First-principles data

Crystal; Space group; Theory; Cell volume per atom [Å³/atom]; experiment
monoclinic TaWCoAl6; P2, monoclinic; PET-OMat-S (machine-learned potential); 15; -
trigonal ordered Mo0.5W0.5SiC2; P3m1, trigonal; PET-OMAD-S (machine-learned potential); 11; -
tetragonal Cr2C; I4/mcm, tetragonal; r2SCAN meta-GGA; 9; -
SrPbO3; Imma; GGA-PBEsol; 15; SrPbO3 (Pnma): volume = 14.54 Å³/atom (diffraction)